Calculated properties

Experimentally, Sr2CuGaO3S (P4/nmm) has a band gap of 2.43 eV (powder, diffuse reflectance). According to HSE06, Sr₂CuGaO₃S (P4/nmm, #129) has a calculated min. direct gap of 2.042 eV and a directional harmonic mean hole mass ⟨1/mh*⟩⁻¹ of 0.979 m_0.

At the HSE06 level, NaIn₂Cl₃ (Immm, #71) shows a calculated min. direct gap of 2.412 eV.

At the HSE06 level, Ba3SSe2 (Immm) (+3% shear strain between [001] and [100]) shows a calculated min. direct gap of 3.098 eV, a directional harmonic mean hole mass ⟨1/mh*⟩⁻¹ of 0.525 m_0, a strain energy of 3.624 meV/atom and a shear stress τ of 1.099 GPa.

At the HSE06 level, Sc₆WO₁₂ (R3̄, #148) (-1% uniaxial strain along [1-100]) shows a calculated min. direct gap of 4.878 eV, a strain energy of 0.716 meV/atom and a uniaxial stress σ (positive in tension) of -1.836 GPa.